Simulation summary

SrCaGa2 [Amm2], (010) surface, 4.1 Å film
functional: GGA-PBEsol
calculated E_gap: 0.00 eV

In2S2Se [R-3m]
functional: HSE06+D3
calculated E_gap: 1.21 eV

AgYOSe(11-20) [R-3m], 3.9 Å thick
functional: HSE
calculated E_gap: 2.30 eV

Zr2InAl [I-4m2], (100) surface, 6.2 Å film
functional: DFT-LDA
calculated E_gap: 0.00 eV

GaIn3AsSb3(11-20) [R3m], 4.5 Å thick
functional: HSE
calculated E_gap: 1.71 eV

V-Rh-Pt compound V2RhPt3 [Pmm2], (110) slab, 4.4 Å thick
functional: HSE
calculated E_gap: 0.00 eV

La-Y-In compound LaY2In3 [P4/mmm], (110) slab, 8.0 Å thick
functional: r²SCAN
calculated E_gap: 0.00 eV

Sc-Co-Ni compound Sc4CoNi3 [P4/mmm], (110) slab, 8.8 Å thick
functional: HSE
calculated E_gap: 0.00 eV

CaAlSiH [P3m1]
functional: DFT-LDA
calculated E_gap: 0.28 eV

CsCuAs [C2/m], (010) surface, 6.2 Å film
functional: DFT-LDA
calculated E_gap: 0.00 eV

kotulskite (PdTe) [P63/mmc], (11-20) surface, 12.5 Å film
functional: HSE12s
calculated E_gap: 0.00 eV
observed: bulk PdTe (P63/mmc): band gap = 0 eV (a metal, no gap)

CdHg2ZnS4 (cadmium mercury zinc sulfide) [I-42m]
functional: HSE
calculated E_gap: 1.36 eV

Zr2SSeTe2 [Pm], isolated sheet, 1 monolayer
functional: DFT-LDA
calculated E_gap: 0.00 eV

Ta2V2C3 (tantalum vanadium carbide) [C2/m]
functional: HSE
calculated E_gap: 0.00 eV

Ba2RuO2Se2 [C2/m]
functional: r²SCAN
calculated E_gap: 0.94 eV

CaPd2GaGe (calcium palladium gallium germanide) [P4/nmm]
functional: HSE
calculated E_gap: 0.00 eV

La2AsSb [P63/mmc]
functional: HISS
calculated E_gap: 0.00 eV

Ag2CdSiS3Se [Cm], (010) surface, 7.8 Å film
functional: HISS+SOC
calculated E_gap: 2.92 eV

Hf-Rh-Pd compound Hf4RhPd [Cmmm]
functional: DFT-LDA
calculated E_gap: 0.00 eV

Nb-Au-Zn compound NbAu2Zn3 [P4/mmm], (110) slab, 8.1 Å thick
functional: r²SCAN
calculated E_gap: 0.00 eV

CoSi (cobalt silicide) [R-3m]
functional: WC
calculated E_gap: 0.00 eV

Ti-Ni-Al compound Ti4NiAl7 [Immm]
functional: HSEsol
calculated E_gap: 0.00 eV

TaS2 (tantalum sulfide) [R-3m]
functional: HSE06+D3(BJ)
calculated E_gap: 0.00 eV

Hf3S2Se3Te [Cm], isolated sheet, 1 monolayer
functional: HSE06+D3
calculated E_gap: 0.80 eV

Y2Pd6B (yttrium palladium boride) [R-3m], (0001) slab, 9.3 Å thick
functional: PBEsol+DMFT
calculated E_gap: 0.00 eV

ScSbS2 [C2/c]
functional: HSEsol
calculated E_gap: 0.00 eV

ZnInF6 [R-3], (11-20) surface, 7.9 Å film
functional: r2SCAN+rVV10+SOC
calculated E_gap: 0.00 eV

MgPt3O8 (magnesium platinum oxide) [R-3m]
functional: rVV10
calculated E_gap: 0.00 eV

Hg2ZnSe3 (mercury zinc selenide) [P3m1], (11-20) slab, 6.3 Å thick
functional: HSE
calculated E_gap: 1.80 eV

Zr-Pd compound Zr3Pd5 [P4/mmm]
functional: HISS
calculated E_gap: 0.00 eV

MnW2B4 (manganese tungsten boride) [Immm]
functional: r²SCAN
calculated E_gap: 0.00 eV

Ir-In compound IrIn3 [Pnma], (110) slab, 5.5 Å thick
functional: HSE
calculated E_gap: 0.00 eV
observed: bulk IrIn3 (P42/mnm): band gap = 0 eV (metallic, no gap)